compound  functional  unit-cell parameter a [Å]  lattice constant b [Å]  unit-cell parameter c [Å]  crystallographic density Dx [g/cm³]  nearest-neighbor distance averaged over all atoms [Å]  closest atom–atom distance [Å]  expt.
MnP-type iridium monosilicide  DFT-PBEsol  5.533  3.243  6.261  13.03  2.412  2.412  a = 5.558, b = 3.211, c = 6.273 Å (diffraction, on the paper's own axes), density = 13.1 g/cm³